r2SCAN+D3(BJ) gives Ga$_5$N$_2$PSb$_2$ (R3m, no. 160) (P = 10 GPa) a density of states within about 0.2 eV of the Fermi level of 0.238 states/eV per atom. OFR2 gives U$_2$SbN$_2$ (P-3m1, no. 164) a density of states within about 0.2 eV of the Fermi level of 0.865 states/eV per atom, a spin polarisation near the Fermi level of 90.62 % and a largest spin moment on one atom of 1.508 μB. DFT-PBEsol predicts that NbTe (P6$_3$/mmc, no. 194) has a density of states within about 0.2 eV of the Fermi level of 0.485 states/eV per atom and a mean Fermi velocity of 4.009 10⁵ m/s. Measurements on Li (Im-3m) find a Poisson's ratio of 0.346 (Voigt-Reuss-Hill average of measured elastic constants). Measurements on Li (bcc, Im-3m) find a longitudinal speed of sound of 6030 m/s, or 6.03 km/s (293 K). Measurements on Li (phase not stated) find a transverse speed of sound of 2820 m/s (83 K). DFT-PBEsol gives hexagonal close-packed Li a density of states within about 0.2 eV of the Fermi level of 0.491 states/eV per atom, a mean Fermi velocity of 7.841 10⁵ m/s, an energy relative to the bcc structure of -0.87 meV/atom, a Poisson's ratio (Hill average) of 0.352, a longitudinal speed of sound in a polycrystal of 5.868 km/s and a transverse speed of sound in a polycrystal of 2.806 km/s. AM05 predicts that Cu$_3$AsS$_4$ (P-43m, no. 215) has a density of states within about 0.2 eV of the Fermi level of 0.290 states/eV per atom. DFT-PBEsol predicts that TiRh (P4/mmm, no. 123) has a density of states within about 0.2 eV of the Fermi level of 1.217 states/eV per atom and a mean Fermi velocity of 3.664 10⁵ m/s. DFT-PBEsol gives HfIrCuIn (F-43m, no. 216) a density of states within about 0.2 eV of the Fermi level of 0.589 states/eV per atom, a mean Fermi velocity of 4.451 10⁵ m/s, a shear modulus (Hill average) of 43.58 GPa, a Young's modulus (Hill average) of 120.9 GPa, an elastic constant C11 of 200.2 GPa and an elastic constant C12 of 166.5 GPa. DFT-PBEsol gives Ru8Co (I4/mmm) (on the lattice of Fe8Co) a density of states within about 0.2 eV of the Fermi level of 1.347 states/eV per atom, a spin polarisation near the Fermi level of -7.64 % and a largest spin moment on one atom of 0.335 μB. r2SCAN-L gives Pt4Cu3 (R3) a density of states within about 0.2 eV of the Fermi level of 0.798 states/eV per atom. rev-vdW-DF2 gives ordered Zr$_{0.5}$Ti$_{0.5}$Te$_2$ (P2/m, no. 10) (uniaxial ε_[001] = +2%, ε$_⊥$ = 0) a density of states within about 0.2 eV of the Fermi level of 0.375 states/eV per atom, an energy relative to the unstrained cell of 2.649 meV/atom and a uniaxial stress, positive in tension of 1.564 GPa. TM gives TiRu2Si (Fm-3m) (+0.5% uniaxial strain along [110]) a density of states within about 0.2 eV of the Fermi level of 0.021 states/eV per atom, an energy relative to the unstrained cell of 0.325 meV/atom and a uniaxial stress, positive in tension of 1.823 GPa. HSE12 gives Y$_2$AlSi (Amm2, no. 38) a density of states within about 0.2 eV of the Fermi level of 0.432 states/eV per atom.